Simulation summary

Compound & Space group & Case & Theory & Result & experiment \\
\hline
orthorhombic NiPtFe & Imm2 & in the FeCoNi lattice & WC & net magnetic moment 0.94 μB/atom & - \\
cubic scandium nitride & - & - & PBE+SOC & density of states within about 0.2 eV of the Fermi level 0.021 states/eV per atom; shear modulus (Hill average) 156.1 GPa; Young's modulus (Hill average) 371.6 GPa; elastic constant C11 388.1 GPa; elastic constant C12 105.7 GPa; elastic constant C44 166.9 GPa & - \\
tetragonal ordered InP0.5Sb0.5 & P4/mmm & - & SevenNet-0 (machine-learned potential) & elastic constant C44 18.73 GPa; Poisson's ratio (Hill average) 0.313; longitudinal speed of sound in a polycrystal 3.897 km/s; transverse speed of sound in a polycrystal 2.032 km/s; elastic Debye temperature 231.6 K & - \\
CoNiSi4 & R-3m & +2% biaxial strain in the (0001) plane & DFT-PBEsol & volume 13.0 Å³/atom & - \\
trigonal HfSi5C6 & P3m1 & - & SCAN & mean electron effective mass 0.88 m_e & - \\
Nb5Ga13 & Cmmm & -3% uniaxial strain along [001] & PET-OMAD-S (machine-learned potential) & volume 15.5 Å³/atom & unstrained Nb5Ga13 (Cmmm): volume = 15.99 Å³/atom (diffraction) \\
orthorhombic ordered ZnS0.2Se0.6Te0.2 & Imm2 & - & DFT-HSE06 & calculated smallest direct gap 2.107 eV & - \\
Ta2WMoS8 & Cm & +0.8% biaxial strain in the (001) plane & r2SCAN+D3(BJ) & longest distance from W to its first shell of neighbours 2.425 Å; strain normal to the (001) plane -0.348 % & - \\